1. KLi4AlO4 in P21/c: DFT-r2SCAN gap slope with pressure 119 meV/GPa, calculated gap slope with log volume -7.82 eV, calculated least direct gap slope with log volume -7.82 eV, hydrostatic bulk modulus 65.6 GPa
2. Sr2MnGaS5 in P1: DFT-r2SCAN gap slope with pressure -27.0 meV/GPa, calculated gap slope with log volume 1.27 eV, calculated least direct gap slope with log volume 0.88 eV, log moment slope with log volume 0.19, hydrostatic bulk modulus 47.1 GPa
3. Cu6NbVTe8 in P-42m: r2SCAN+rVV10 gap slope with pressure -7.0 meV/GPa, calculated gap slope with log volume 0.27 eV, hydrostatic bulk modulus 37.8 GPa
4. AgInMoO5 in C2/c: DFT-r2SCAN gap slope with pressure -131 meV/GPa, calculated gap slope with log volume 3.67 eV, calculated least direct gap slope with log volume 4.25 eV, hydrostatic bulk modulus 27.9 GPa
5. Sc2GaF9 in P-3m1: DFT-r2SCAN gap slope with pressure 62.2 meV/GPa, calculated gap slope with log volume -6.65 eV, calculated least direct gap slope with log volume -6.70 eV, hydrostatic bulk modulus 107 GPa
6. CuZn2F6 in P42/mnm: DFT-r2SCAN gap slope with pressure 2.8 meV/GPa, calculated gap slope with log volume -0.34 eV, calculated least direct gap slope with log volume -0.35 eV, log moment slope with log volume 0.02, hydrostatic bulk modulus 122 GPa
7. RbBe4(BO3)3 in Pnma: DFT-r2SCAN gap slope with pressure 159 meV/GPa, calculated gap slope with log volume -8.06 eV, calculated least direct gap slope with log volume -8.70 eV, hydrostatic bulk modulus 50.8 GPa
8. magnesium tetrahydroborate (Mg(BH4)2) in P42nm: DFT-r2SCAN gap slope with pressure -79.2 meV/GPa, calculated gap slope with log volume 2.31 eV, calculated least direct gap slope with log volume 2.31 eV, hydrostatic bulk modulus 29.2 GPa; vs experimental value: bulk modulus = 28.5 GPa (powder, X-ray diffraction under pressure)
9. Rb4PbBr6 in R-3c: r2SCAN+rVV10 gap slope with pressure -66.9 meV/GPa, calculated gap slope with log volume 1.03 eV, calculated least direct gap slope with log volume 0.68 eV, hydrostatic bulk modulus 15.4 GPa
10. Sr2MnZrSe5 in Cmc21: r2SCAN+rVV10 gap slope with pressure -70.0 meV/GPa, calculated gap slope with log volume 2.94 eV, calculated least direct gap slope with log volume 2.67 eV, log moment slope with log volume 0.12, hydrostatic bulk modulus 42.0 GPa
11. BaGa2Te2S2 in Cccm: r2SCAN+rVV10 gap slope with pressure -30.5 meV/GPa, calculated gap slope with log volume 0.89 eV, calculated least direct gap slope with log volume 0.43 eV, hydrostatic bulk modulus 29.3 GPa
12. LiGdSeS in R3m: DFT-r2SCAN gap slope with pressure -87.6 meV/GPa, calculated gap slope with log volume 3.87 eV, calculated least direct gap slope with log volume 4.28 eV, log moment slope with log volume 0.01, hydrostatic bulk modulus 44.2 GPa